| formula | symmetry | experiment | functional | cell volume per atom [Å3/atom] |
|---|---|---|---|---|
| MgCl₂·H₂O | Pnma | - | r²SCAN+rVV10 | 15 |
| Ba4Ir3TaO12 | R-3m | - | DFT-r2SCAN | 14 |
| RbSrPO₄ | Pnma | - | DFT-r2SCAN | 15 |
| Pb₃Mg₃(TeO₆)(PO₄)₂ | P321 | volume 13.88 Å³/atom (296 K, diffraction) | DFT-r2SCAN | 14 |
| Ge₂SeS₃ | Cm | - | r²SCAN+rVV10 | 27 |
| SrCa3O4 | Pm-3m | - | DFT-r2SCAN | 15 |
| Mg₂Ga₂Te₂S₃ | P3̄m1 | - | r²SCAN+rVV10 | 24 |
| Ba₃Sc₂F₁₂ | P4/mbm | - | DFT-r2SCAN | 15 |
| Co₂GeO₄ | R3̄m | - | r²SCAN+U | 10 |
| CsAlO₂ | Fd3̄m | volume 16.60 Å³/atom (diffraction) | DFT-r2SCAN | 17 |
| Ca₂P₂Se₆ | P2₁/c | volume 24.90 Å³/atom (diffraction) | DFT-r2SCAN | 25 |
| NaBeAs | P6₃/mmc | volume 18.85 Å³/atom (diffraction) | DFT-r2SCAN | 19 |